{"formula": "SrPbHf2O6 (strontium lead hafnium oxide)", "sg": "Pmm2", "xc": "LAK", "calculated lowest direct band-gap energy E_dir [eV]": 4.027}
{"formula": "GaAl2As3 (gallium aluminum arsenide)", "sg": "P3m1", "case": "ε_biax = +2% in the (11-20) plane", "xc": "r2SCAN meta-GGA", "calculated lowest direct band-gap energy E_dir [eV]": 1.252}
{"formula": "Cs2Sr2Cl3Br3", "sg": "P-4m2", "xc": "HSE06@PBE", "calculated lowest direct band-gap energy E_dir [eV]": 5.960}
{"formula": "B1 KF", "case": "(001) plane strained biaxially by +2.4%, remaining dimensions unchanged", "xc": "GW (G0W0 from LDA)", "calculated lowest direct band-gap energy E_dir [eV]": 9.924, "expt.": "unstrained KF (Fm-3m): band gap 10.9 eV"}
{"formula": "ZrCl4 (zirconium chloride)", "sg": "P2/c", "case": "+3.6% [001]/[010] shear strain", "xc": "optB88-vdW", "calculated lowest direct band-gap energy E_dir [eV]": 3.560}
{"formula": "InAlPSb", "sg": "P-4m2", "case": "in the InAlAsSb lattice", "xc": "GGA-PBEsol", "remark": "doubtful: the gap is so narrow that the bands may be crossed or inverted", "calculated lowest direct band-gap energy E_dir [eV]": 0.018}
{"formula": "HgMg3S2Se2", "sg": "P3m1", "xc": "GGA-PBE", "calculated lowest direct band-gap energy E_dir [eV]": 1.236}
{"formula": "In2Al2S3Se", "sg": "Pm", "xc": "DFT-LDA", "calculated lowest direct band-gap energy E_dir [eV]": 1.672}
{"formula": "K2GeF6", "sg": "P-3m1", "xc": "HSE06@PBE", "calculated lowest direct band-gap energy E_dir [eV]": 8.478}
{"formula": "WMo3Te8", "sg": "P-6m2", "xc": "rVV10", "calculated lowest direct band-gap energy E_dir [eV]": 0.857}
{"formula": "Ba2ZnBi2", "sg": "Ibam", "xc": "GGA-PBE", "remark": "doubtful: the gap is so narrow that the bands may be crossed or inverted", "calculated lowest direct band-gap energy E_dir [eV]": 0.363}
{"formula": "WSSe", "case": "free-standing 2D crystal", "xc": "GGA-PBEsol", "calculated lowest direct band-gap energy E_dir [eV]": 1.833}
{"formula": "GaAlNP", "sg": "Pmc21", "xc": "HSE06 hybrid DFT", "calculated lowest direct band-gap energy E_dir [eV]": 1.615}
{"formula": "Ge2SeTe", "case": "free-standing 2D crystal, strained +0.5% along both in-plane axes", "xc": "HSE06@PBE", "calculated lowest direct band-gap energy E_dir [eV]": 1.032}
{"formula": "WS2", "sg": "P63/mmc", "case": "+2% uniaxial strain along [11-20], other dimensions held", "xc": "LDA (VWN)", "calculated lowest direct band-gap energy E_dir [eV]": 1.678, "expt.": "unstrained WS2 (P63/mmc): smallest direct gap 1.98 eV (300 K, A exciton transition energy, exciton binding not added)"}
{"formula": "PbZnSTe", "sg": "R3m", "case": "in the HgZnSTe lattice", "xc": "r2SCAN meta-GGA", "calculated lowest direct band-gap energy E_dir [eV]": 1.216}